Calculated properties

Measurements on VC (Fm-3m) find a volume of 9.14 Å³/atom (diffraction).
Task: estimate the optB86b-vdW result for rocksalt vanadium carbide (Fm-3m, cubic).
Answer: volume 9 Å³/atom

Task: estimate the DFT-PBEsol result for TaRu3 (Pm-3m, cubic).
Answer: volume 14 Å³/atom

Q: What does SevenNet-l3i5 (machine-learned potential) give for Ba4SbNbS8 (C2/m, monoclinic)?
A: The volume is 29 Å³/atom.

Task: estimate the PET-MAD-S 1.6 (machine-learned potential) result for SnGe2Si3N8 (Pm, monoclinic) (ε_biax = -1.2% in the (010) plane).
Answer: volume 12 Å³/atom

Q: What does PET-OMAD-S (machine-learned potential) give for In3Ga2BN6 (P3m1, trigonal) (under an applied pressure of 7.5 GPa)?
A: The volume is 12 Å³/atom.

Q: What does PET-MAD-S 1.6 (machine-learned potential) give for Mg2CdHg2Te5 (I-4m2, tetragonal)?
A: The volume is 35 Å³/atom.

Q: What does DFT-PBE give for LiV8Ag3 (P4/mmm, tetragonal)?
A: The volume is 15 Å³/atom.

Measurements on unstrained CsCdCl3 (Pm-3m) find a volume of 28.12 Å³/atom (diffraction).
Q: What does DFT-PBEsol give for cubic cesium cadmium chloride (ε_biax = +1.5% in the (001) plane)?
A: The volume is 29 Å³/atom.

Task: estimate the DFT-PBEsol result for MgCdZn2S4 (Cm, monoclinic).
Answer: volume 21 Å³/atom

When CuInS2 (I-42d) is measured, the volume is 21.04 Å³/atom (diffraction).
Q: What does DFT-PBEsol give for CuAu-type copper indium sulfide?
A: The volume is 21 Å³/atom.

Task: estimate the DFT-r2SCAN result for AgCu2Sn (F-43m, cubic).
Answer: volume 16 Å³/atom

Task: estimate the DFT (LDA) result for half-Heusler MgNiBi (F-43m) (at 1 GPa).
Answer: volume 19 Å³/atom

Q: What does PBE+D3(BJ) give for ordered NbSe1.5Te0.5 (P3m1, trigonal)?
A: The volume is 22 Å³/atom.

Q: What does DFT-PBEsol give for Mn2Fe3 (Fmmm, orthorhombic) (uniaxial strain ε = +2.4% along [010])?
A: The volume is 11 Å³/atom.

Task: estimate the DFT-PBEsol result for SrLiSn (P63/mmc).
Answer: volume 27 Å³/atom

Experimentally, unstrained SiO2 (P42/mnm) has a volume of 7.75 Å³/atom (diffraction).
Task: estimate the non-SCC DFTB (tight binding) result for stishovite (SiO2) (P42/mnm) (+1.2% uniaxial strain along [110]).
Answer: volume 8 Å³/atom

Task: estimate the PET-OMat-S (machine-learned potential) result for TiWO5 (Amm2, orthorhombic).
Answer: volume 13 Å³/atom

Q: What does DFT-PBE give for Ru2PtNi (P3m1, trigonal)?
A: The volume is 14 Å³/atom.

Q: What does PET-OMat-S+D3(BJ) (machine-learned potential) give for BiSb3Te6 (R3m, rhombohedral)?
A: The volume is 32 Å³/atom.

Task: estimate the CHGNet 0.3.0 (machine-learned potential) result for Re2MoO9 (P4/mmm).
Answer: volume 14 Å³/atom

Task: estimate the TPSS result for CoFePt2Ni4 (Pmmm, orthorhombic).
Answer: volume 12 Å³/atom

Task: estimate the GFN1-xTB (tight binding) result for Ga4As3Bi (Pmm2, orthorhombic) (ε_biax = -0.75% in the (001) plane).
Answer: volume 27 Å³/atom

Q: What does PET-MAD-S 1.6 (machine-learned potential) give for Ru2HgSi (P4/mmm, tetragonal) (uniaxial strain ε = +1.2% along [110])?
A: The volume is 15 Å³/atom.

Q: What does PET-MAD-S 1.6 (machine-learned potential) give for ordered Si0.5Ge0.25Sn0.25 (P3m1, trigonal)?
A: The volume is 24 Å³/atom.

Q: What does DFT-PBEsol give for InAlNSb (R3m, rhombohedral)?
A: The volume is 21 Å³/atom.

Task: estimate the DFT-PBEsol result for Al4NPAs2 (Cm) (+3% biaxial strain in the (001) plane).
Answer: volume 19 Å³/atom

Q: What does DFT-PBEsol give for Pb2HfSnO6 (Pmm2, orthorhombic)?
A: The volume is 14 Å³/atom.

As measured, BaBiO3 (C2/m) has a volume of 16.35 Å³/atom (diffraction).
Task: estimate the vdW-DF2 result for monoclinic BaBiO3 (C2/m).
Answer: volume 19 Å³/atom

Task: estimate the DFT (LDA) result for In5P2As3 (R3m).
Answer: volume 27 Å³/atom

As measured, MoAs2 (C2) has a volume of 16.77 Å³/atom (diffraction).
Task: estimate the vdW-DF-C09 result for MoAs2 (molybdenum diarsenide) (I4/mmm, tetragonal).
Answer: volume 16 Å³/atom

Task: estimate the PET-MAD-S 1.6 (machine-learned potential) result for Pb4Zn2SeTe5 (Pm, monoclinic) (ε_biax = -2.4% in the (010) plane).
Answer: volume 33 Å³/atom

Task: estimate the WC result for TiNb2MoN4 (P2/m, monoclinic).
Answer: volume 10 Å³/atom